Within HSE, Ti2Ni2Zn3 [R-3m] is found to have a computed band-gap energy of 0.0 eV. intermetallic MgWRh₂ [No. 123] was studied in HSE, where its computed band-gap energy equals 0.0 eV. Within HSE, an intermetallic Au₂Cu₃(0001) slab [No. 166] (10.7-Å-thick slab) is found to have a computed band-gap energy of 0.0 eV. Within BEEF-vdW, an intermetallic CaAuZn₂(010) slab [No. 63] (9.9-Å-thick slab) is found to have a computed band-gap energy of 0.0 eV. Within GGA-PBEsol, an intermetallic La₄RuIr(100) slab [No. 65] (4.7-Å-thick slab) is found to have a computed band-gap energy of 0.0 eV. Within HSE, a (11-20)-oriented surface of Mg₂YCu₂Ge₂ (magnesium yttrium copper germanide) [No. 166] (10.5-Å-thick slab) is found to have a computed band-gap energy of 0.0 eV. Within HSE, an intermetallic La₃Pt₃Ni(100) slab [No. 44] (6.0-Å-thick slab) is found to have a computed band-gap energy of 0.0 eV. Within HSE, an orthorhombic antiperovskite Sr₃SiO(001) slab (7.0-Å-thick slab) is found to have a computed band-gap energy of 0.5 eV. As measured, Sr3SiO (Pnma) has an optical gap of 0.84 eV (from a Tauc plot for a direct gap, at room temperature, by diffuse reflectance, on a pressed powder). A thin (001)-oriented layer of CsLiPbSe₂ (cesium lithium lead selenide) (around 10 Å in thickness, indices relative to the ordered structure's axes) was studied in r²SCAN, where its computed band-gap energy equals 1.9 eV. Ta2V3W [R-3m] was studied in r²SCAN, where its computed band-gap energy equals 0.0 eV. ordered Hg₀.₆Zn₀.₄Te [No. 119] was studied in r²SCAN+SOC, where its computed band-gap energy equals 0.0 eV. Within r²SCAN+rVV10, an orthorhombic NiGe(010) slab (5.1-Å-thick slab) is found to have a computed band-gap energy of 0.0 eV. an ordered CdS₀.₄Se₀.₆(11-20) slab [No. 160] (6.3-Å-thick slab) was studied in HISS, where its computed band-gap energy equals 2.8 eV. K2SCl4Br2 [I4/m] was studied in HSEsol, where its computed band-gap energy equals 2.5 eV. an intermetallic WPt₃(100) slab [No. 59] (4.5-Å-thick slab) was studied in HSE, where its computed band-gap energy equals 0.0 eV. Within LDA, a thin (100)-oriented layer of intermetallic Zr₃Ga₃Al (around 10 Å in thickness, indices relative to the ordered structure's axes) is found to have a computed band-gap energy of 0.0 eV. Within rev-vdW-DF2, a sheet of Mg2Al2Se5 [P-3m1] (1 layer) is found to have a computed band-gap energy of 1.3 eV. Within N12, K₂MnCl₆ (potassium manganese chloride) [No. 225] is found to have a computed band-gap energy of 1.3 eV. The (010) surface of Sc6PtSe5 [C2/m] (17.2 Å film) was studied in r²SCAN, where its computed band-gap energy equals 0.0 eV. an intermetallic CoPtNi₂Al₄(110) slab [No. 99] (10.2-Å-thick slab) was studied in r²SCAN, where its computed band-gap energy equals 0.0 eV. Within HSE12, the (100) surface of LaPdAuSn2 [P4/nmm] (6.9 Å film) is found to have a computed band-gap energy of 0.0 eV. Within HISS, a hexagonal Gd₂O₂S(10-11) slab (5.9-Å-thick slab) is found to have a computed band-gap energy of 1.1 eV. Measurements on bulk Gd2O2S (P-3m1) find an optical gap of 4.6 eV (roughly, at an unstated temperature). Within HSE, Na₂ThAg₂Se₄ (sodium thorium silver selenide) [No. 12] is found to have a computed band-gap energy of 2.0 eV. ordered W₃Se₁.₅S₀.₅ [No. 38] was studied in HISS, where its computed band-gap energy equals 0.0 eV. an intermetallic Pt₄PdNi₅(110) slab [No. 123] (7.6-Å-thick slab) was studied in HSE, where its computed band-gap energy equals 0.0 eV. an intermetallic Mg₆ZnIn₂(10-10) slab [No. 189] (21.0-Å-thick slab) was studied in GGA-PBEsol, where its computed band-gap energy equals 0.0 eV. A nanosheet of AsSeCl [No. 156] (thickness 1 layer) was studied in LDA, where its computed band-gap energy equals 1.4 eV. Within HSE, Ba2SeTe [Pmmn] (remark: doubtful: the k-points may have missed a band edge, or a crossing of bands) is found to have a computed band-gap energy of 2.3 eV. A thin (001)-oriented layer of intermetallic ZnInGa (around 12 Å in thickness, indices relative to the ordered structure's axes) was studied in HSE03, where its computed band-gap energy equals 0.0 eV. The (110) surface of HgGeSb2 [I-42d] (11.2 Å film) was studied in HSE, where its computed band-gap energy equals 0.5 eV. Within HSE, an intermetallic CaIrGaAl(11-20) slab [No. 160] (8.5-Å-thick slab) is found to have a computed band-gap energy of 0.0 eV. Within HSE, the (110) surface of LaRhGe [C2/m] (8.2 Å film) is found to have a computed band-gap energy of 0.0 eV.